| Crystal | Symmetry | Case | Functional | Remark | Result | measured |
|---|---|---|---|---|---|---|
| V₂Mo₂S₇Te | P3m1, No. 156 | - | PBE+D3(BJ) | - | net magnetic moment 0.1 μB/atom | - |
| TiPbO₂Se | P4/mmm, No. 123 | with the lattice vectors of PbTiO₂S | DFT-PBE | doubtful | shear modulus (Hill average) 62.35 GPa; Young's modulus (Hill average) 163.1 GPa; elastic constant C11 286.0 GPa; elastic constant C12 168.9 GPa; elastic constant C13 43.00 GPa; elastic constant C33 233.3 GPa | - |
| moschelite (HgI) | I4/mmm, No. 139 | - | r²SCAN+D3(BJ) | - | density 7.576 g/cm³; mean distance to the nearest neighbour 2.697 Å; lattice constant a 4.939 Å; lattice constant c 11.77 Å; mean distance from the I site to its first shell of neighbours 2.767 Å | density = 7.7 g/cm³ (tetragonal, X-ray density), a = 4.897, c = 11.649 Å (single crystal, 150 K, single-crystal X-ray diffraction) |
| Nb2CrSi6 | C222 | - | PET-OMat-S (machine-learned potential) | without LO-TO splitting | highest zone-center phonon frequency 434 cm-1 | - |